DFT results

LDA gives tin dioxide (P4₂/nmc) (in the ZrO₂ lattice) a theoretical energy gap of 0.9 eV. In experiments on unstrained SnO2 (P42/mnm), the band gap is 3.5 eV (approximate). GGA-PBE predicts that In₂GaY₂As (Amm2) has a DOS within ~0.2 eV of E_F of 0.364 states/eV per atom. rev-vdW-DF2 predicts that Ga₂PF (R3m) has a hole conductivity effective mass (directional harmonic mean) of 0.105 m0. HSE gives VCuKN₂ (P4̄m2) (-1.5% (001) biaxial strain) (remark: doubtful) a max. atomic spin moment m_s of 1.094 μ_B. PBE+D3(BJ) predicts that ordered W₀.₅Mo₀.₅S₂ (P6̄m2) (+4.5% (0001) biaxial strain) has a relative change in the (0001) interplanar spacing of -1.395 %. PET-OMAD-S (machine-learned potential) predicts that Al₇YN₈ (P4/mmm) (under 4.5 GPa) has an average volume per atom of 9 Å^3/atom. MACE-MPA-0 (machine-learned potential) gives AlIn₂N₂As (Pm) (+0.8% (010) biaxial strain) an average volume per atom of 17 Å^3/atom. GGA-PBEsol gives ordered Mg₀.₄Zn₀.₆O (Imm2) (+0.5% (010) biaxial strain) a hole conductivity effective mass (directional harmonic mean) of 1.170 m0, a strain energy of 0.346 meV per atom and a direction-averaged in-plane stress σ_ip (positive for tension) of 1.109 GPa. LDA predicts that Ti₂HfBa₃O₉ (Pmm2) (under uniaxial strain of +1.6% in the [010] direction) has a theoretical energy gap of 2.1 eV. WC gives hcp ruthenium (P6₃/mmc) (under 8 GPa) a DOS within ~0.2 eV of E_F of 0.783 states/eV per atom. GGA-PBEsol gives rock-salt chromium nitride (remark: not the ground state) an incompressibility of 201 GPa. Experiment gives it a bulk modulus of 257 GPa (powder, 300 K, synchrotron X-ray diffraction in a large-volume press). LDA predicts that TaScH₂ (Pmmm) (remark: doubtful: it includes the strain energy of another functional's geometry) has a ΔE_f of -0.4 eV atom⁻¹.